First-principles data

Compound & Space group & Case & Theory & Remark & Net moment [μB/atom] & experiment \\
\hline
Co$_2$MgTa & P4/mmm, no. 123 & - & HISS & - & 0.56 & - \\
barium hexafluoroiridate(IV) & R$\bar{3}$m, no. 166 & +1.5% biaxial strain parallel to (11$\bar{2}$0), zero out-of-plane strain & GGA-PBEsol & - & 0.12 & - \\
CoFe4 & C2/m & - & AM05 & doubtful & 0.50 & - \\
BaCoIn3 & Pm-3m & on the lattice of BaRuIn3 & SOGGA & doubtful & 0.00 & - \\
full-Heusler Ni$_2$SnV & - & - & rSCAN & - & 0.54 & - \\
CrIr$_3$ & Pm$\bar{3}$m, no. 221 & - & r2SCAN+SOC & - & 0.36 & - \\
FeCo4Ga3 & P4/mmm & - & r²SCAN & - & 0.71 & - \\
Pt$_3$V & Fmmm, no. 69 & - & TM & - & 0.17 & Pt3V (Pm-3m): saturation moment per atom = 0.025 μB (4.2 K, high-field magnetization to 150 kOe) \\
Ga$_2$GdIr$_2$ & I4/mmm, no. 139 & uniaxial [001] strain of +2% & MS-B86bl & - & 1.45 & - \\
FeMn$_3$Ni$_2$ & P4/mmm, no. 123 & - & optB86b-vdW & - & 1.94 & - \\
AlGaV$_6$ & Pm$\bar{3}$, no. 200 & with the lattice vectors of V$_6$AlSn & PBEsol+SOC & - & 0.25 & - \\
FeOPdTe & P4/nmm, no. 129 & external pressure of 1.5 GPa & mBEEF & doubtful: it relaxed to a cell whose proportions differ from the given one's by over 8% & 1.07 & - \\
Heusler Co$_2$MnSi & Fm$\bar{3}$m, no. 225 & (110) biaxial strain, ε = +1.5% & WC & - & 1.25 & unstrained Co2MnSi (Heusler L2_1, Fm-3m): saturation moment per atom = 1.25 μB (low temperature magnetometry) \\
Hf4CoPd & P4/mmm & - & r²SCAN & - & 0.10 & - \\
tetrataenite (FeNi) & - & uniaxial [100] strain of +3% & GGA-PBEsol & - & 1.62 & unstrained FeNi (alloy, Fm-3m): saturation moment per atom = 1.64 μB (magnetic induction) \\
1T-Gd2CCl2 & P-3m1 & - & HISS & - & 2.80 & - \\